{"compound": "Ac₂Cu₂O₅", "space_group": "#12", "system": "(100) facet, 12.7 Å thin film", "method": "HISS", "mean density of states in a window of roughly ±0.2 eV centred on EF [states/eV per atom]": 0.142}
{"compound": "Mg₃La₄", "space_group": "#65", "system": "Al-for-Mg substitution, substitution level 1/12", "method": "r²SCAN", "unit-cell parameter a [Å]": 6.168, "cell length b [Å]": 10.63, "lattice parameter c [Å]": 6.744, "avg. dopant–NN distance (4 neighbors) [Å]": 3.045, "relative change in mean atomic volume [%]": -1.401}
{"compound": "USiSe", "space_group": "#139", "system": "(100) facet, 3.9 Å thin film", "method": "LDA", "net magnetization [μB/atom]": 0.62}
{"compound": "Sc₂Ag₂Al", "space_group": "#65", "system": "(110) facet, 8.4 Å thin film", "method": "r²SCAN", "mean density of states in a window of roughly ±0.2 eV centred on EF [states/eV per atom]": 0.862}
{"compound": "Hf₄InN₃", "space_group": "#194", "method": "HSE", "mean density of states in a window of roughly ±0.4 eV centred on EF [states/eV per atom]": 0.191}
{"compound": "Mg₂ScAu₄Al", "space_group": "#166", "system": "neutral Al vacancy, 32-atom supercell", "method": "GGA-PBEsol", "mean density of states in a window of roughly ±0.4 eV centred on EF [states/eV per atom]": 0.422}
{"compound": "Y₂Pt₆Si", "space_group": "#166", "method": "mBEEF", "theoretical electronic band gap [eV]": 0.00}
{"compound": "ScTi3In3", "space_group": "P63/m", "method": "r2SCAN+SOC", "remark": "doubtful: it includes the strain energy of another functional's geometry", "formation enthalpy [eV per atom]": -0.26}
{"compound": "Sr₄Fe₄O₁₁", "space_group": "#65", "method": "HSEsol", "remark": "not the ground state", "mean density of states in a window of roughly ±0.4 eV centred on EF [states/eV per atom]": 0.003, "maximum local spin moment [μ_B]": 4.060, "expt.": "ordered moment = 3.55 μB (for Fe, the largest, as the other Fe site stays paramagnetic)"}
{"compound": "Ta₂CoSi₂", "space_group": "#12", "system": "(100) facet, 4.2 Å thin film", "method": "HSE", "vacuum work function [eV]": 4.40}
{"compound": "Ti2Ta4Nb", "space_group": "P-1", "system": "(010) surface, 12.2 Å film", "method": "r²SCAN", "theoretical electronic band gap [eV]": 0.00}
{"compound": "SrTe₃", "space_group": "#113", "method": "r²SCAN", "electron effective mass m* [m_e]": 0.37}